First-principles data

Cd₂ZnTe₃ (cadmium zinc telluride) (#9) | PET-MAD-S 1.6+D3(BJ) (machine-learned potential) | atomic volume: 32.2 Å³/atom
Ta₂MoN₃ (tantalum molybdenum nitride) (#143) | MACE-MPA-0 (machine-learned potential) | minimum optical phonon frequency ω_min at the Γ point (imaginary modes negative): 67.29 cm⁻¹
indium phosphide | PBEsol | atomic volume: 25.4 Å³/atom; vs measured: volume = 25.27 Å³/atom (diffraction)
GaSbSeTe₂, 2D form | PBE | average nearest-neighbor distance ⟨dNN⟩: 2.610 Å | thickness d from the bottommost to the topmost atom: 8.710 Å | a-axis lattice constant: 4.238 Å | unit-cell edge length b: 6.894 Å | ⟨d⟩ from the Ga site to its 6 NNs: 2.994 Å
NiZn₃ intermetallic (#221) | r2SCAN | electronic DOS in a window of about ±0.2 eV centered on the Fermi energy: 0.340 states/eV per atom | avg. Fermi velocity vF: 9.562 10⁵ m/s
Sn₃Si₇ (tin silicide) (#119), ε_[001] = -1.5%, uniaxial | PBEsol | electronic DOS in a window of about ±0.2 eV centered on the Fermi energy: 0.148 states/eV per atom | strain energy Es: 1.378 meV per atom | uniaxial stress (tension positive): -1.214 GPa
TaW₂Mo₂C₅ (tantalum tungsten molybdenum carbide) (#156), [0001]–[11̄00] shear strain: +3% | r2SCAN | electronic DOS in a window of about ±0.4 eV centered on the Fermi energy: 0.278 states/eV per atom | strain energy Es: 7.148 meV per atom | shear stress τ: 7.159 GPa
rutile tin dioxide (#136) | LDA | formation energy per atom: -2.10 eV per atom; vs measured: formation enthalpy = -580.74 kJ/mol (cassiterite, 298 K)
CaCuP (calcium copper phosphide) (#194), under biaxial strain of -1.5% in the (0001) plane | PET-MAD-S 1.6 (machine-learned potential) | atomic volume: 17.9 Å³/atom
InSbSeTe₂, 2D form, in the BiSbSeTe₂ lattice | HSEsol | calculated direct gap Eg,dir: 1.156 eV
GaVC2 (P63mc) | PBEsol (remark: without LO-TO splitting) | highest optical phonon frequency at Γ: 829 cm⁻¹
zircon-type LuVO4 (I41/amd) | PBE | atomic volume: 13.1 Å³/atom; vs measured: volume = 12.80 Å³/atom (298 K, diffraction)
silicon diselenide (#72), ε_[001] = -1.2%, uniaxial | PBE+D3(BJ) | c-axis lattice parameter: 5.770 Å | density: 3.872 g cm⁻³ | average nearest-neighbor distance ⟨dNN⟩: 2.295 Å | minimum distance from Se to its nearest neighbors: 2.295 Å | longest Se–X distance (X = first-shell neighbor): 2.295 Å | average transverse strain: 0.155 %; vs measured: SiSe2 (Ibam): c = 5.851 Å (structure determination, on the paper's own axes); unstrained SiSe2 (Ibam): density = 3.65 g/cm³
Ga₂Pt intermetallic (#123) | PBEsol | formation energy per atom: -0.31 eV per atom
Ni₃Sn₂Bi₂ intermetallic (#8) | PBEsol (remark: doubtful: the k-mesh, or the interpolation on it, may be too coarse) | electronic DOS in a window of about ±0.2 eV centered on the Fermi energy: 0.440 states/eV per atom
MoSSe (P-6m2), +6.75% shear strain between [1-100] and [0001] | GFN1-xTB (tight binding) (remark: doubtful: it relaxed to a cell whose proportions differ from the given one's by over 8%) | calculated direct gap Eg,dir: 0.572 eV
LuAg2FeO4 (C2/m) | PBE | magnetization M: 0.62 Bohr magnetons per atom
cubic zirconia (#225) | PBE | calculated direct gap Eg,dir: 3.715 eV; vs measured: ZrO2 (monoclinic, P21/c): smallest direct gap = 5.3 eV (electron energy loss spectroscopy)
GaAlN2 (P-6m2) | PBEsol | atomic volume: 10.5 Å³/atom
bismuth telluride (#166), biaxially strained by +1.6% in the (0001) plane, cell otherwise fixed | PET-OMAD-S+D3(BJ) (machine-learned potential) | strain energy Es: 4.062 meV per atom | mean in-plane stress σ∥ (positive = tensile): 1.252 GPa
TiNbV₂N₄ (titanium niobium vanadium nitride) (#156), under biaxial strain of -3% in the (0001) plane | PET-OMat-S (machine-learned potential) | strain energy Es: 36.06 meV per atom | mean in-plane stress σ∥ (positive = tensile): -18.34 GPa
FeRu (R-3m) | MS2 (remark: not the ground state; doubtful: it includes the strain energy of another functional's geometry) | relative total energy (P4/nmm phase taken as zero): 76.92 meV per atom
AlInPAs (#25), under biaxial strain of -3% in the (001) plane | PET-OMat-S (machine-learned potential) | atomic volume: 24.1 Å³/atom
Mg₂CdZn₂Se₅ (magnesium cadmium zinc selenide) (#44) | HSEsol | calculated direct gap Eg,dir: 2.323 eV